First-principles data

We ran r2SCAN ΔSCF on r2SCAN+rVV10 geometries on a Cl atom (bonded to Al; accepting an H bond from N) of intact adsorbed AlMe2Cl on Si(100)-(2×1), with one NH2 and one H on each dimer, and every NH2 on the same side of the row (coverage 0.85 per nm²) (remark: not checked against measurements) and found that its core-level Cl 2p3/2 binding-energy shift (relative to Cl bonded to Al in gaseous AlMe2Cl) is -2.60 eV, its initial-state part of the Cl 2p3/2 shift (relative to Cl bonded to Al in gaseous AlMe2Cl) is -0.93 eV and its final-state (screening) part of the Cl 2p3/2 shift (relative to Cl bonded to Al in gaseous AlMe2Cl) is -1.67 eV.
When Ti(CH3)Cl3* + AlH2* -> Ti(CH3)Cl2* + AlH2Cl* on γ-TiAl(110) with Al termination is calculated with r2SCAN+rVV10//rev-vdW-DF2 (remark: the same calculation in rev-vdW-DF2 missed its lab check; the slab's lower magnetic state isn't used), the activation barrier from the separately adsorbed reactants is 0.40 eV.
We ran DFT-r2SCAN on a C-for-Al substitution in alpha-aluminum oxide (space group R-3c, rhombohedral) (most stable configuration of each charge state) (remark: not checked against measurements) and found that its transition level above valence band (+1/0) is 3.80 eV, its pressure coefficient of the transition level's height above the valence band (+1/0) is -15 meV/GPa and its pressure coefficient of the transition level's depth below the conduction band (+1/0) is 65 meV/GPa.
We ran r2SCAN-D4/SMD//B3LYP-D4 with no outer waters on the complexation equilibrium [Ca(H2O)9]²⁺ + C4H4O6²⁻ ⇌ [Ca(C4H4O6)(H2O)5] + 4 H2O in water (ligand, in any protonation state: L-tartrate) (remark: the same calculation in ωB97M-V/SMD missed its lab check; the method's mean absolute error on like measurements is 8.8 log units) and found that its log10 of the binding constant at 25 °C is 9.4.
When gaseous ZrCpH3 (name: (cyclopentadienyl)trihydridozirconium) is calculated with ωB97M-V//ωB97X-D3(BJ), the change in the cation's energy on relaxing from the neutral's geometry (the cation is rearranged) is -2.58 eV and the change in the anion's energy on relaxing from the neutral's geometry is -0.29 eV.
When an As atom (bonded to 4 Ga at 2.45 to 2.46 Å; 7.0 Å into the GaAs from the interface) in a stack of HfO2 on GaAs(110) is calculated with HSE06 ΔSCF (remark: atoms' shifts narrowly missed their lab check; one small model of the interface), the core-level As 3d binding-energy shift (relative to the mean line inside the GaAs) is 0.02 eV.
When a Hf atom (bonded to 6 O at 2.04 to 2.30 Å and 1 H at 2.07 Å; bonded to the added H; 1.4 Å into the monoclinic HfO2 from the interface) at an O vacancy with added 2 H (charge +2; 0.9 Å into the monoclinic HfO2 from the interface) in a stack of m-HfO2(001) on a-SiO2 is calculated with PBEsol ΔSCF on HSE06 geometries (remark: atoms' shifts narrowly missed their lab check; one small model of the interface; the frozen core made Hf's shifts 21% too large in test molecules), the core-level Hf 4f binding-energy shift (relative to the mean line inside the monoclinic HfO2 without the defect) is 1.35 eV, the initial-state part of the Hf 4f shift (relative to the mean line inside the monoclinic HfO2 without the defect) is 1.37 eV and the final-state (screening) part of the Hf 4f shift (relative to the mean line inside the monoclinic HfO2 without the defect) is -0.02 eV.
When the reaction CH2C* + O* → CHC* + OH* on W(110) is calculated with optB88-vdW//rev-vdW-DF2 (remark: not checked against measurements), the reaction energy (each species adsorbed separately) is 0.22 eV.
When the reaction Al(CH3)(Cp)* → Al(CH3)* + (Cp)* on Al-terminated θ-CuAl2(001) is calculated with harmonic transition-state theory on optB88-vdW//rev-vdW-DF2 (remark: the same calculation in rev-vdW-DF2 missed its lab check on barriers), the log10 of the backward rate constant in s⁻¹ (300 °C, per site at unit coverages) is 10.0.
We ran transition-state theory on HSE06-D3(BJ)//r2SCAN+rVV10 on the reaction O-H* + Mo(C6H6)2 → O-Mo(C6H6)(C6H6·H)* on model SiOCH: methylated a-SiO2, 2.8 Si-CH3 nm⁻², 1.4 OH nm⁻² (10 Pa gas pressure, 1.45 nm² cell) (remark: r2SCAN+rVV10 missed its lab check on sticking probabilities; a lower path may exist; a structure isn't fully relaxed; one patch of a glass that a learned potential made; the slab may have a lower form) and found that its log10 of the forward rate per site in s⁻¹, ignoring the reverse reaction (250 °C) is -8.0.
When a C-for-Zr substitution in zirconium dioxide (space group P4_2/nmc, tetragonal) (under the most favourable growth conditions for the dopant, Δμ_C = -1.89 eV and Δμ_Zr = -8.96 eV relative to the elemental phases) is calculated with r2SCAN with HSE06 band edges (remark: not checked against measurements), the formation energy with Fermi level at valence band top (charge +4) is -3.82 eV, the formation energy with Fermi level at valence band top (charge +3) is -1.85 eV, the formation energy with Fermi level at valence band top (charge +2) is -0.94 eV, the formation energy with Fermi level at valence band top (charge +1) is 1.22 eV, the formation energy with Fermi level at valence band top (charge 0) is 2.34 eV and the formation energy with Fermi level at valence band top (charge -1) is 7.04 eV.
We ran PW6B95-D3(BJ)//ωB97X-D3(BJ) on the homogeneous gas-phase protolytic reaction between NbBr5 and N2H4 producing Nb(NH2NH)Br4 and HBr (remark: the same calculation in ωB97M-V missed its lab check on activation energies) and found that its transition-state enthalpy at 298 K (relative to the separated reactants, singlet path, step 1 of 2) is -37.0 kJ/mol.
We ran scalar-relativistic CCSD(T) on an isolated system of one neutral helium atom and one neutral barium atom (lowest state found, E(AB) − E(A) − E(B)) (remark: not checked against measurements) and found that its interaction energy (1.4 Å apart) is 8.860 eV, its interaction energy (1.5 Å apart) is 6.404 eV, its interaction energy (1.6 Å apart) is 4.614 eV, its interaction energy (1.8 Å apart) is 2.402 eV, its interaction energy (2 Å apart) is 1.296 eV and its interaction energy (2.2 Å apart) is 0.758 eV.
When MoCl5 adsorbed on a full inhibitor layer of bis(dimethylamino)dimethylsilane (bound by SiMe2(NMe2)2 + H* → SiC4H12N* + C2H7N; 3.1 per nm²), less one molecule per cell, on a-Ta2O5 with an OH site density of 4.7 sites/nm² (10 Pa gas pressure, 1.27 nm² cell) is calculated with transition-state theory on r2SCAN+rVV10 (remark: not checked against measurements; one patch of a glass that a learned potential made; the adsorbed precursor is ionized, so this holds only at about one per cell; the slab has a lower form; with estimated vibrations), the log10 of the equilibrium fractional coverage by the intact molecule, ignoring reactions (400 °C) is -6.0.
We ran DFT-r2SCAN on an In atom (bonded to 6 O at 2.12 to 2.36 Å) in amorphous indium gallium zinc oxide with an atomic ratio of In:Ga:Zn = 1:3:2 (melt-quench model no. 2, without defects) (remark: such values missed their lab check, which had only other elements; a learned potential made the glass) and found that its quadrupole coupling C_Q of ¹¹⁵In is 164 MHz and its field-gradient asymmetry η is 0.52.
We ran r2SCAN+rVV10 on one Li atom on a free-standing pristine HfSe2 monolayer with the octahedral 1T structure (adsorption minimum, periodically repeated 48-atom sheet) (remark: the spin state depends on the k-mesh) and found that its highest filled level relative to the vacuum (on the atom's side) is -4.63 eV and its lowest empty level relative to the vacuum (on the atom's side) is -4.56 eV.
We ran DFT-r2SCAN on N on O's site in amorphous InGaZnO4 (at an O site originally bonded to Ga at 1.90 Å, Zn at 2.13 Å, In at 2.18 Å, In at 2.25 Å, Fermi level at the conduction band minimum, against ½N2 and ½O2) (remark: a learned potential made the glass; not checked against measurements, and a related check on crystals missed; a single hole may be bound too weakly; one site in one model) and found that its formation energy (charge 0) is 4.71 eV.
We ran DD-PBE0 on HSE06 geometries on a Co-for-Zn substitution in zinc oxide (charge +1, spin 2, about Cs symmetry, nucleus: O with 1 Co at 1.89 Å and 3 Zn at 2.02 to 2.03 Å, 1.89 Å from the atom with the most spin, mean of 3 alike) and found that its isotropic ¹⁷O hyperfine coupling a is -14.6 MHz, its axial ¹⁷O hyperfine coupling b (A∥ = a + 2b) is -3.71 MHz and its net spin on the atom (in its Voronoi cell) is 0.189 electrons.
When a Cl-for-C substitution in 3C-silicon carbide (most stable configuration of each charge state) is calculated with DD-r2SCAN (remark: not checked against measurements), the relaxation volume (charge +3, Fermi level at the valence band top) is 10.4 Å³, the relaxation volume (charge +3, Fermi level at the conduction band bottom) is 9.5 Å³, the slope of the formation energy with tensile biaxial strain in the (001) plane (charge +3, Fermi level at the valence band top) is -205 meV/% and the slope of the formation energy with tensile strain under uniaxial stress along [110] (charge +3, Fermi level at the valence band top) is -109 meV/%.
We ran ωB97M-V//PBE0-D3(BJ) on the gas-phase reaction TiH(OiPr)3 → Ti(OiPr)2 + iPrOH (remark: not checked against measurements; unsure, as CCSD(T) disagrees) and found that its reaction enthalpy at 298 K is 265.7 kJ/mol, its Gibbs energy of reaction at 298 K and 1 bar is 208 kJ/mol, its Gibbs energy of reaction at 500 K and 1 bar is 165 kJ/mol and its Gibbs energy of reaction at 700 K and 1 bar is 123 kJ/mol.
When a F interstitial in c-boron nitride (net charge -1 per defect, number density 1 x 10^20/cm^3, scattering by free charge carriers excluded) is calculated with PBEsol (partly with r2SCAN force constants) + T-matrix and Boltzmann transport (remark: the same calculation in r2SCAN missed its lab check on dopants that give free carriers; the defect's scattering is probably a little low), the lattice thermal conductivity at 300 K (free paths limited by boundaries to 20 nm) is 51.9 W/(m K), the lattice thermal conductivity at 300 K (free paths limited by boundaries to 100 nm) is 116 W/(m K) and the lattice thermal conductivity at 300 K (free paths limited by boundaries to 1000 nm) is 208 W/(m K).
When gaseous P(SH)⁻ (doublet, anion of: (sulfanyl)phosphorus) is calculated with ωB97X-D3(BJ), the zero-point energy is 0.239 eV.
We ran HSE06 ΔSCF on r2SCAN geometries on a H interstitial paired with a H interstitial in cuprite copper(I) oxide (charge 0, atom: Cu with 1 H at 1.56 Å, 1 O at 1.86 Å and 1 Cu at 2.44 Å, 1.6 Å from the defect) (remark: such values missed their lab check, which had only other elements) and found that its core-level Cu 2p binding-energy shift (relative to the perfect crystal) is 0.56 eV.
When CH3C(O)2CHC(CH3)O* dissociation to CH3C(O)2CHC(CH2)O* + H* at the (10-15) surface of ruthenium is calculated with optB88-vdW//rev-vdW-DF2 (remark: not checked against measurements), the reaction energy (each species adsorbed separately) is -0.63 eV.
We ran RPBE on Ni5Ga3 (space group Cmmm) (with the a axis shorter than b) and found that its lattice constant a is 6.8328 Å, its lattice constant b is 7.624 Å and its lattice constant c is 3.7855 Å. Measurements on it find a = 6.72, b = 7.53, c = 3.77 Å (diffraction, on the paper's own axes).
We ran PBEsol on r2SCAN geometries on one impact of a neutral 35 eV Ar atom on bare Mo(110) surface (incident along the normal, on a line that passes 0.87 Å from Mo at the top and 0.84 Å from Mo 2.1 Å below the top, slab at 0 K, at the moment of the greatest force on the projectile) (remark: not checked against measurements; one trajectory, not a mean) and found that its potential energy (relative to the slab at rest and the projectile far away) is 18.16 eV.
We ran r2SCAN-D4/SMD//B3LYP-D4 on water-induced Ga–N bond scission in aqueous Ga(OH)2(H2O)-NH2 (a molecular model of GaN) (model with 3 extra explicit waters, bond hydrolysis in pure water) (remark: this method missed its lab check; the metal has fewer neighbors than in many solids, so may react far more easily than its film; the metal may hold too few waters; ωB97M-V's barriers on metals are below measured ones) and found that its Gibbs energy barrier at 25 °C (largest rise from the reactants or any minimum reached first) is 39.7 kJ/mol and its log10 of the Eyring rate per bond in s⁻¹ (25 °C, in pure water) is 5.8.
We ran DFT (LDA) on Yb-doped wurtzite AlN with Yb on 25% of cation sites (fully relaxed, single Al36Yb12N48 SQS, single domain) (remark: not checked against measurements) and found that its piezoelectric constant e33 is 2.20 C/m², its piezoelectric constant e31 is -0.78 C/m², its piezoelectric constant e15 is -0.36 C/m² and its piezoelectric constant e31,f of a clamped film is -1.92 C/m².
We ran rev-vdW-DF2//r2SCAN+rVV10 on the reaction CH3* + H* → CH4(g) (recombinative desorption) at two neighbouring top atoms (Ga-CH3 and Ga-H) on otherwise hydrogen-covered GaN (0001) face with a single In atom incorporated at the closest equivalent outermost-layer site not directly bonded to the reaction center (three out of four top-layer atoms carry H, 1.05 nm² simulation cell) (remark: not checked against measurements) and found that its reaction energy (to the separated products) is 1.92 eV, its reaction energy (to the adsorbed products, before desorption) is 1.73 eV and its desorption energy of the gaseous product is 0.19 eV.
When In1 Ru1 Sc2 (space group P4/mmm, tetragonal) is calculated with DFT-PBEsol (remark: not checked against measurements), the Fermi surface area summed over both spins is 18.1 Å⁻², the mean Fermi velocity is 6.37 ×10⁵ m/s and the density of states at the Fermi level is 0.348 states/(eV atom).
When gaseous InOCl⁺ (doublet, cation of: chlorooxoindium) is calculated with ωB97X-D3(BJ), the In-O distance is 1.933 Å, the In-Cl distance is 2.190 Å and the Cl-In-O angle is 180 degrees.
When VRh (space group P4/mmm) (r2SCAN structure) is calculated with DFT-PBEsol (remark: the lattice has imaginary phonons at 295 K in one or more functionals), the ballistic conductance per area (across the (001) plane) is 1.25 ×10¹⁵ S/m², the ballistic conductance per area (across the (100) plane) is 1.38 ×10¹⁵ S/m², the ballistic conductance per area (across the (110) plane) is 1.54 ×10¹⁵ S/m², the ballistic conductance per area (across the (101) plane) is 1.46 ×10¹⁵ S/m² and the ballistic conductance per area (across the (111) plane) is 1.54 ×10¹⁵ S/m².